First-principles data

In2AlGaO6 (space group R3) by r²SCAN => highest Gamma-point phonon wavenumber of the calculated cell 677.0 cm^-1, excess enthalpy over a mechanical mixture of R3c InGaO3 and R3c InAlO3 3.415 meV/atom
AuCu3-type Pd3La, (111) facet, 12.2 Å thick layer by PBEsol (remark: doubtful: it includes the strain energy of another functional's geometry) => surface energy σ 1.33 J m⁻²
ZnCdSSe (space group R3m, #160), (11-20) facet, 8.1 Å thick layer by PBEsol => electron affinity 4.11 eV
Pd2Co3 (space group I4/mmm, #139), (110) facet, 5.5 Å thick layer by PBE => density of states within about 0.2 eV of the Fermi energy 1.167 states/eV per atom, spin polarisation of the electronic states near the Fermi level -70.82 %, maximum spin magnetic moment on a single atom 2.111 Bohr magnetons
GaLaTe3 (space group P3m1, #156), neutral vacancy on the lanthanum sublattice, 35-atom host supercell, chemical potentials taken from the elemental phases by PBE+D3(BJ) => formation energy 5.66 eV
yttrium(III) bromide (YBr3) (space group C2/m, #12), sheet, 2-layer slab by PBE+D3(BJ) => mean NN distance 2.794 Å, separation of the outermost nuclei along the surface normal 9.633 Å, average spacing between adjacent layers 6.418 Å
c-boron nitride, (110) facet, 5.1 Å thick layer by PBE0@PBE => calculated smallest valence-to-conduction band gap at the same k-point 5.600 eV [experimental value: BN (hexagonal (layered), P63/mmc): smallest direct gap = 6.42 eV (film, 300 K, photocurrent excitation spectroscopy)]
TaP4 (space group C2/c, #15), neutral vacancy on the phosphorus sublattice (next to 2 P and 2 Ta), Ta-rich case, periodic cell with 30 atoms by PBEsol => formation energy 2.63 eV
SiGe (space group R-3m, #166), (11-20) facet, film thickness: 5.9 Å, termination: H by PBEsol => IP 4.69 eV
ZrHg3 (space group Pm-3m), Zn substituting for Zr, 1 in 8 by PBEsol => density of states within about 0.4 eV of the Fermi energy 0.657 states/eV per atom
MnCo (space group P-6m2), (11-20) surface, 7.3 Å film by PBE (remark: doubtful) => density of states within about 0.2 eV of the Fermi energy 2.045 states/eV per atom
Hg2AsI (space group R3m, #160), (11-20) facet, 6.7 Å thick layer by r²SCAN (remark: doubtful: it includes the strain energy of another functional's geometry) => surface energy σ 0.07 J m⁻²
BiSbSTe2 (space group R3m, #160), sheet, 3-layer slab by LDA => calculated smallest valence-to-conduction band gap at the same k-point 0.336 eV
AlInO3 (space group R32, #155), neutral aluminum-on-indium antisite defect, 40-atom host supercell, chemical potentials taken from the elemental phases by LDA => formation energy -3.61 eV
CuInSe2 (space group P-4m2), neutral He interstitial, 32-atom cell, from the pure elements by r²SCAN => formation energy 0.64 eV
MoNiP2 (space group P63/mmc, #194), neutral phosphorus-on-molybdenum antisite defect, 32-atom host supercell, chemical potentials taken from the elemental phases by PBE+rVV10L (remark: doubtful: it includes the strain energy of another functional's geometry) => formation energy 3.55 eV
Ga4Se3S (space group P3m1, #156), silicon substitutional on gallium (site 3 of 4), 25% Si doping by PBE0 => calculated max. energy gap near EF 0.550 eV, calculated occupied-unoccupied gap 0.000 eV
SnSi5 (space group P3m1, #156), (11-20) facet, film thickness: 6.0 Å, termination: H by revPBE => IP 4.76 eV
Al4ZnMgS8 (space group I-4m2, #119), lead substitutional on aluminum, substitution level 1/8 by PBE+D3(BJ) (remark: doubtful: it includes the strain energy of another functional's geometry) => energy of substitution 3.19 eV
Ga2CS (space group R3m, #160), (11-20) facet, 10.5 Å thick layer by HSE06 => electron affinity 3.63 eV
PdFeAs2Se2 (space group P21, #4), (100) facet, 5.8 Å thick layer by PBEsol (remark: doubtful) => electron affinity 4.60 eV
Ba2ZrSnO6 (space group Fm-3m), Sb substituting for Sn, 1 in 4 by PBE => cell parameter a 8.445 Å, ⟨d⟩ from the doped site to its 6 NNs 2.139 Å, relative change in volume per atom 0.995 %
LiAl5O8 (space group Pmna), neutral O vacancy (site 2 of 3), 28-atom cell by r²SCAN => calculated max. energy gap near EF 3.268 eV, calculated occupied-unoccupied gap 3.268 eV
LaB6 (space group Pm-3m), Zr substituting for La, 1 in 4 by r²SCAN => cell parameter a 4.140 Å, relative change in volume per atom -0.938 %
hafnium titanate (HfTiO4) (space group C2/m, #12), (001) facet, 14.5 Å thick layer by PBE => IP 6.84 eV
Al2InGa2P5 (space group Imm2) by PET-OMAD-S (machine-learned potential) => volume per atom 21.2 Å^3/atom
tungsten (W) (space group Im-3m, #229) by PBEsol => cell parameter a 3.156 Å [experimental value: a = 3.16 Å (powder, Debye-Scherrer X-ray diffraction)]
dimolybdenum carbide (Mo2C) (space group Pbcn, #60), (001) facet, 10.4 Å thick layer by PBEsol => mean NN distance 2.070 Å, slab thickness d between the centres of the outermost atoms 8.938 Å, shortest interatomic distance 2.032 Å
Fe2CoNi (space group P4/mmm), (110) surface, 8.1 Å film by r²SCAN (remark: doubtful: the cells may differ in a second way, such as a distortion that only some of them made, so their differences needn't come from the stated change) => electron work function 4.85 eV
Mo2S3Te (space group P3m1, #156), neutral interstitial lithium atom, 36-atom host supercell, chemical potentials taken from the elemental phases by PET-OMat-S (machine-learned potential) (remark: doubtful: it includes the strain energy of another functional's geometry) => formation energy -0.70 eV
IrFe2Ni (space group P4/mmm) by SevenNet-l3i5 (machine-learned potential) => volume per atom 12.5 Å^3/atom
Zn5S4Te (space group I-4m2, #119), (100) facet, 6.0 Å thick layer by PBE => mean NN distance 2.343 Å, slab thickness d between the centres of the outermost atoms 4.736 Å, shortest interatomic distance 2.297 Å